DFT results

r2SCAN predicts that SrIrGa₃ (I4mm) has a DOS near EF (about ±0.2 eV) of 0.471 states/eV per atom, a Drude plasma energy ħω_p averaged over directions of 5.257 eV, an intraband plasma frequency ωp (E ∥ ab) of 5.642 eV, a Drude plasma frequency for light polarized along c of 4.386 eV, a ρ0λ averaged over transport directions of 12.62 10⁻¹⁶ Ω m² and a product of resistivity and electron mean free path in the ab plane of 10.85 10⁻¹⁶ Ω m².
PBEsol predicts that InBiO₂ (P6₃/mmc) (-1.2% biaxial strain in the (11-20) plane) (remark: without LO-TO splitting) has a top zone-centre optical mode of 524 cm^-1.
rev-vdW-DF2 predicts that AlB₄N₄P (R3m) (+2.4% shear strain between [11-20] and [1-100]) has a DOS near EF (about ±0.2 eV) of 0.026 states/eV per atom.
PET-OMAD-S (machine-learned potential) gives Sc₂CuAg (P4/mmm) a mean atomic volume of 18 Å³ per atom.
r2SCAN+SOC predicts that YRu₂GeSi (I4mm) (+2% biaxial strain in the (001) plane) (remark: doubtful: the average over energy may be far from the value at the Fermi level itself, and can even change the other way) has a DOS near EF (about ±0.2 eV) of 0.434 states/eV per atom.
TM gives MgGa₂PbN₄ (I4̄2m) a mean atomic volume of 13 Å³ per atom.
r2SCAN gives Zn₃BN₃ (P4/mmm) a mean atomic volume of 10 Å³ per atom.
PET-MAD-S 1.6 (machine-learned potential) predicts that FrCdICl₂ (P4/mmm) has a mean atomic volume of 34 Å³ per atom.
LAK gives ordered Sc₀.₅Ga₀.₅N (Cm) (-1% uniaxial strain along [010]) a calculated lowest direct bandgap of 2.740 eV.
PBEsol predicts that SrNa₂SiTe₄ (I222) (on the lattice of SrAg2SiTe4) has a calculated lowest direct bandgap of 0.684 eV.
LDA predicts that HfZr₃N (Pm3̄m) has a νH of 0.272, a polycrystalline longitudinal sound velocity of 5.528 km s⁻¹, a transverse wave speed cT in a polycrystalline solid of 3.096 km s⁻¹ and a Debye temperature from elastic constants of 393.8 K.
r2SCAN predicts that MgAuSb (F4̄3m) (on the lattice of MgPtSb) has an average nearest-neighbor distance of 2.725 Å and an average distance from the Au site to its 8 nearest neighbors of 2.725 Å.
r2SCAN predicts that In₂GaP₂As (C2) has a hole effective mass mh* harmonically averaged over directions of 0.160 m₀, a highest Gamma-point phonon wavenumber of the calculated cell of 344.0 cm^-1 and a Ga₃P₂As–In₃P₂As mixing energy (C222 endmembers as reference) of 13.72 meV/atom.
r2SCAN predicts that 18R-zinc monosulfide has a mean atomic volume of 20 Å³ per atom. As measured, ZnS (4-layer polytype, P63mc) has a volume of 19.81 Å³/atom (diffraction).
PBEsol predicts that Mo8FeW (P-1) (remark: not the ground state) has a magnetization M of 0.3 μB per atom.
PBEsol predicts that CeTaSbO (P4/nmm) has a magnetization M of 0.2 μB per atom.
LDA gives Ta3NbW2 (P4/mmm) an E_f of -0.1 eV/atom.
M06-SX predicts that Pt2CuAl (P4/mmm) has a calculated Eg of 0.0 eV.
rVV10 gives orpiment (As2S3) (P21/c) a mean atomic volume of 24 Å³ per atom. When it is measured, the volume is 23.38 Å³/atom (diffraction).
HSE03 gives Sr₂RuAgN (P4/mmm) a lowest optical phonon frequency at Γ (imaginary shown as negative) of 33.38 cm^-1.
HSE06 predicts that LiCuIn₂Se₄ (I4̄2m) has an E_f of -0.8 eV/atom.
r2SCAN gives Ba₄SiGeO₄Se₄ (Pm) (remark: doubtful) a hole effective mass mh* harmonically averaged over directions of 0.921 m₀.
PBEsol gives Cs₂Ta₂TeSSe₄ (P1) (on the lattice of Cs2V2TeSSe4) a DOS near EF (about ±0.2 eV) of 0.214 states/eV per atom.
PBEsol gives SrCd₂AgZn (Fmm2) a mean atomic volume of 23 Å³ per atom.